First-principles data

According to BLYP, Heusler GeLiPd2 has a unit cell dimension a of 6.208 angstrom. Experimentally, it has a = 6.008 Å (Heusler L21, 300 K, powder XRD).